{"formula": "YKS2", "sg": "R-3m", "case": "temperature: 300", "xc": "Boltzmann equation in r2SCAN", "orientationally averaged κ_lat at 300 K from r2SCAN [W/m·K]": 5.1, "lattice thermal conductivity along the least conductive direction at 300 K (BTE, r2SCAN) [W/m·K]": 3.03, "ratio of κL in the most conductive direction to that in the least conductive at 300 K (Boltzmann transport, r²SCAN)": 2.01, "r2SCAN BTE mode-averaged phonon linewidth normalized by frequency at 300 K [%]": 1.3, "Wigner coherence term as a fraction of the total lattice thermal conductivity at 300 K (r2SCAN, Boltzmann transport) [%]": 2}
{"formula": "Ga5Pt3Si", "sg": "P3m1", "xc": "r2SCAN, from the optical spectrum", "Drude plasma frequency [eV]": 6.86}
{"formula": "CdPd5P", "sg": "P4/mmm", "xc": "r2SCAN meta-GGA", "density ρ [g/cm³]": 10.35, "formation energy with respect to competing phases [meV atom⁻¹]": -32, "cohesive energy [eV/atom]": 4.06, "density of states at the Fermi level [per eV per atom]": 0.30}
{"formula": "WP", "sg": "P-6m2", "xc": "r2SCAN meta-GGA", "electrical resistivity at 300 K [μΩ·cm]": 10.3, "experiment": "WP (orthorhombic MnP-type (B31), Pnma): resistivity 40 μΩ cm (single crystal, 295 K, four-probe resistivity)"}